{"formula": "Au3Pd", "sg": "Pmmn", "xc": "r2SCAN", "enthalpy of formation [eV/atom]": -0.08, "experiment": "Au3Pd (alloy, Fm-3m): formation enthalpy = -32 kJ/mol (298 K, direct reaction calorimetry)"}
{"formula": "CoMnNiS₄", "sg": "Imma", "xc": "PBE", "enthalpy of formation [eV/atom]": -0.53}